Simulation summary

Q: What does DFT-r2SCAN give for P₂S in Imm2?
A: The average volume per atom is 24.8 Å³/atom.

Task: estimate the r2SCAN+rVV10 result for Rb₇NbAs₄ in Pmn2₁.
Answer: average volume per atom 35.4 Å³/atom
When it is measured, the volume is 36.18 Å³/atom (diffraction).

Q: What does r2SCAN+rVV10 give for YCI in C2/m?
A: The theoretical density is 5.14 g/cm^3, the energy above the convex hull of competing phases is -20 meV/atom, the cohesive energy of the solid is 5.56 eV atom⁻¹ and the Fermi-level density of states is 0.33 per eV per atom.

Q: What does Boltzmann equation in PET-MAD, on a structure that the potential relaxed and DFT didn't give for Mg₃WN₄ in P4̄3m (temperature: 300)?
A: The wave-like tunneling fraction of κ_L at 300 K from the Boltzmann transport equation with a machine learning potential is 1 %, the MLIP-BTE ratio of four-phonon to total scattering for heat-conducting modes at T = 300 K is 3 % and the phonon mean free path at which the normalized cumulative κ_L reaches 0.5 (BTE with an MLFF, T = 300 K) is 168.5 nm.

Task: estimate the DFT-HSE06 result for LiCuI₂ in I4̄2d.
Answer: calculated band gap E_g 3.72 eV

Q: What does r2SCAN+rVV10 give for CaBe₂Si₂ in C2/m (nonmagnetic calculation)?
A: The average volume per atom is 14.9 Å³/atom.

Q: What does r2SCAN with spin-orbit coupling give for vacancy-ordered double perovskite Rb₂HfBr₆?
A: The E_g (r2SCAN+SOC) is 3.36 eV.

Q: What does DFT-r2SCAN give for BaPt₂Sb₂ in C2/m?
A: The magnetic moment per atom is 0.00 μB per atom.

Q: What does DFT-r2SCAN give for LiMo₂S₄ in I4₁22?
A: The average volume per atom is 18.8 Å³/atom.

Q: What does r2SCAN+rVV10 give for LiBe2F5 in C2?
A: The ΔE_f is -3.37 eV atom⁻¹.

Q: What does DFT-r2SCAN give for BaAg₃Sb₂ in P3̄m1?
A: The average volume per atom is 26.1 Å³/atom.

Q: What does PBEsol, at 300 K with vibrations give for zinc thioaluminate in I4̄2m?
A: The atomic volume at 300 K with phonon contributions (PBEsol) is 20.39 Å³/atom.
In the lab, ZnAl2S4 (Fd-3m) shows a volume of 17.88 Å³/atom (diffraction).